Calculations on an ultrathin sheet of ordered Sn₀.₅Ge₀.₅S₂ with PBE yield a VBM depth below vacuum of 6.56 eV. With r²SCAN, we obtain for LaIn2Sn (P4/mmm) a stiffness matrix element C33 of 83.53 GPa, a stiffness matrix element C44 of 30.09 GPa, a Poisson's ratio (Hill) of 0.290, a longitudinal wave speed cL in a polycrystal of 3.538 km s⁻¹, a polycrystalline shear wave velocity of 1.923 km s⁻¹ and a ΘD (elastic) of 212.2 K. Calculations on monoclinic CoRuGeSi (Pm, #6) with PBEsol yield a net magnetization of 0.13 Bohr magnetons per atom. Calculations on rhombohedral AgVTe₂ (R-3m, #166) (on the lattice of AgSbTe2) with LDA (VWN) yield an electronic DOS in a window of about ±0.2 eV centered on the Fermi energy of 1.177 states/eV per atom, a Fermi velocity averaged over the Fermi surface of 1.464 10⁵ m/s, a spin polarization near the Fermi level of 86.68 % and a largest single-site spin moment (m_max) of 2.176 μ_B. With r²SCAN, we obtain for Mg2AsI (P3m1) a computed minimum direct energy gap of 2.306 eV. Calculations on monoclinic Ag₂CoSnO₄ (C2/m, #12) (spins alternating (010) planes) with PBE (remark: doubtful) yield an electronic DOS in a window of about ±0.4 eV centered on the Fermi energy of 0.250 states/eV per atom. With PBEsol, we obtain for monoclinic LiAgF₂ (Cm, #8) (-2.4% uniaxial strain along [100], other dimensions held) an effective mass of electrons of 0.74 mₑ. With r²SCAN, we obtain for an ultrathin sheet of GeGaSbTe₄ (remark: doubtful) an electron affinity (EA) of 5.08 eV. With r²SCAN, we obtain for Co3Ir2Si10 (C2/m) an enthalpy of formation of -0.44 eV per atom. Calculations on hexagonal YCl₃ (P6₃/m, #176) (at 1 GPa) with PBEsol yield a cell volume per atom of 22.4 Å³/atom. Measurements on YCl3 (C2/m) at ambient pressure find a volume of 31.05 Å³/atom (diffraction). Calculations on vacancy-ordered double perovskite Cs₂PtCl₆ (Fm-3m, #225) with HSE06@PBE yield a computed electronic band gap of 3.41 eV. As measured, it has an optical gap of 2.16 eV (powder). With MACE-MPA-0 (machine-learned potential), we obtain for orthorhombic ZrNb₃O₈ (Cmmm, #65) a minimum optical phonon frequency ω_min at the Γ point (imaginary modes negative) of 80.57 cm-1. Calculations on tetragonal CdAs₂ (I4₁22, #98) with MS2 yield a cell volume per atom of 24.9 Å³/atom. Calculations on Ti4PdPt3Sn4 (P-43m) (+4.5% shear strain between [110] and [001]) with r²SCAN yield an orientationally averaged effective hole mass (harmonic average) of 0.748 mₑ, an energy relative to the unstrained structure of 8.744 meV per atom and a τ_shear of 3.142 GPa. Calculations on orthorhombic ordered Ta₀.₄Nb₀.₆P (Amm2, #38) with PET-OMAD-S (machine-learned potential) yield a K0 of 184 GPa. Calculations on ZnSnN2 (R3m) (+2% biaxial strain in the (0001) plane, other dimensions held) with r²SCAN yield an energy relative to the unstrained structure of 11.96 meV per atom and an average in-plane normal stress (+ tensile, − compressive) of 6.897 GPa. Calculations on monoclinic HfS₂ (P2₁/c, #14) with r²SCAN yield a computed electronic band gap of 1.23 eV. In experiments on HfS2 (C6), the band gap is 1.96 eV (indirect). With PBE, we obtain for rhombohedral PbCdS₂ (R3m, #160) an enthalpy of formation of -0.49 eV per atom. Calculations on beta-Si₃N₄ (started as P63/m) with PBEsol yield a minimum optical phonon frequency ω_min at the Γ point (imaginary modes negative) of 174.4 cm-1, a ⟨ε∞⟩ of 4.307, an isotropically averaged refractive index n(λ → ∞) of 2.075 and a birefringence n∥ − n⊥ relative to the optic axis of 0.019. Measurements on it find an electronic permittivity of 4 and a refractive index of 2.05 (β, at 589 nm, least principal value). Calculations on Hg5S3Se2 (R3m) (+1% biaxial strain in the (0001) plane) with PBEsol yield an energy relative to the unstrained structure of 1.449 meV per atom and an average in-plane normal stress (+ tensile, − compressive) of 0.898 GPa. With PBE+SOC, we obtain for an ultrathin sheet of TiSTe (+2% biaxial strain in its plane) (remark: doubtful) an electronic DOS in a window of about ±0.2 eV centered on the Fermi energy of 0.336 states/eV per atom. Calculations on monoclinic ordered GeS₀.₂₅Se₀.₅Te₀.₂₅ (C2/m, #12) with PET-OMAD-S (machine-learned potential) yield a minimum optical phonon frequency ω_min at the Γ point (imaginary modes negative) of -95.19 cm-1. With PBE, we obtain for Cd4Al6O12S (I-43m) a Voigt–Reuss–Hill shear modulus of 33.78 GPa, a Young's modulus E in the Hill approximation of 90.86 GPa, a stiffness matrix element C11 of 133.9 GPa, a stiffness matrix element C12 of 79.32 GPa and a stiffness matrix element C44 of 38.96 GPa. With LDA, we obtain for L12 SiNi₃ (remark: doubtful) an electronic DOS in a window of about ±0.2 eV centered on the Fermi energy of 0.440 states/eV per atom.